Within rVV10, In2Al4Se5S (space group Cm) is found to have a volume of 26.8 Å³/atom.
When unstrained CoPt (P4/mmm) is measured, the volume is 13.34 Å³/atom (diffraction). Within BEEF-vdW, L10 CoPt (space group P4/mmm, No. 123) (uniaxial [110] strain of -2.4%) is found to have a volume of 13.6 Å³/atom.
YCuSe2 (space group R-3m, No. 166) was studied in r²SCAN, where its volume equals 29.0 Å³/atom.
Within mBEEF, In2AlAs2Sb (space group I-4m2, No. 119) (external pressure of 1.5 GPa) is found to have a volume of 27.6 Å³/atom.